Simulation summary

We ran PBEsol on tetragonal CN2Ti2V (I4/mmm) and found that its V/N is 9.2 Å³/atom.
When tetragonal Au2GaY3 (P4/mmm) is calculated with MACE-MPA-0 (machine-learned potential), the compression modulus is 79 GPa.
We ran SevenNet-l3i5 (machine-learned potential) on FeGaGe (F-43m) and found that its compression modulus is 74 GPa.
When trigonal In3Ni2 (P-3m1) (ε_[11-20] = +0.8%, uniaxial) is calculated with MACE-MPA-0 (machine-learned potential), the V/N is 18.3 Å³/atom. In experiments on unstrained In3Ni2 (P-3m1), the volume is 17.65 Å³/atom (diffraction).
When tetragonal AgAl6IrTi (P4mm) is calculated with PBEsol, the compression modulus is 103 GPa.
We ran SevenNet-l3i5 (machine-learned potential) on orthorhombic C4Si3Ti (Pmm2) (biaxial ε∥ = +1%, (001) plane) and found that its V/N is 11.1 Å³/atom.
When trigonal C4Nb2SiTa (P3m1) (4.5 GPa) is calculated with TPSS, the average DOS within approximately ±0.2 eV of the Fermi level is 0.425 states/eV per atom.
We ran PET-OMAD-S (machine-learned potential) on orthorhombic Ag2PdPt5 (Amm2) and found that its polycrystalline shear modulus in the Voigt-Reuss-Hill approximation is 57.35 GPa, its polycrystalline Young's modulus (Hill) is 157.7 GPa, its maximum zone-centre phonon frequency ω_max of the modelled cell is 206.8 cm⁻¹, its energy of mixing ΔE_mix (reference states: Ag3Pt5 and Pd3Pt5, both in space group Amm2) is -4.667 meV per atom, its Hill-averaged Poisson ratio is 0.375 and its polycrystalline P-wave velocity is 4.032 km s⁻¹.
We ran HSE06 on tetragonal Li2O4PTl (I-42m) (ε_[100] = -1%, uniaxial) and found that its lattice constant c is 7.286 Å, its mass per unit volume is 5.149 g/cc, its mean nearest-neighbor separation is 1.831 Å, its d_min(O–first shell) is 1.549 Å, its distance from O to its farthest first-shell neighbor is 1.549 Å and its ⟨ε⊥⟩ is 0.464 %.
We ran PBEsol on rhombohedral Lu2N (R-3m) (constrained to the Sc2N lattice) (remark: without LO-TO splitting) and found that its ω_max(Γ) is 498 cm⁻¹.
We ran HSE06 on monoclinic Ag2CoNi3 (P2/m) (remark: doubtful: the cell isn't fully relaxed) and found that its magnetic moment per atom is 0.80 Bohr magnetons per atom.
When Cs5ClI4 (Immm) is calculated with PBEsol, the polycrystalline shear modulus in the Voigt-Reuss-Hill approximation is 4.76 GPa, the polycrystalline Young's modulus (Hill) is 12.39 GPa, the Hill-averaged Poisson ratio is 0.301, the polycrystalline P-wave velocity is 2.096 km s⁻¹ and the isotropic aggregate VS is 1.118 km s⁻¹.
We ran CAM-B3LYP on orthorhombic O2Sr (Pna2_1) (constrained to the CaO2 lattice) and found that its calculated electronic band gap is 9.28 eV.
When rhombohedral Pd3Pt (R-3m) is calculated with r2SCAN, the average DOS within approximately ±0.2 eV of the Fermi level is 1.958 states/eV per atom and the mean carrier speed at the Fermi energy is 3.024 10⁵ m/s.
We ran WC on MoRuAl (I4mm) and found that its average DOS within approximately ±0.2 eV of the Fermi level is 0.524 states/eV per atom, its mean carrier speed at the Fermi energy is 4.321 10⁵ m/s, its polarization-averaged intraband plasma energy is 4.551 eV, its ωp (basal plane) is 4.668 eV, its Drude plasma energy ħω_p along the c axis is 4.306 eV and its direction-averaged ρλ is 11.89 10⁻¹⁶ Ω m².
We ran PBEsol on rhombohedral F6GaV (R-3) (constrained to the NiGaF6 lattice) and found that its lowest q = 0 optical phonon frequency ν_opt (minus sign if imaginary) is 160.7 cm⁻¹.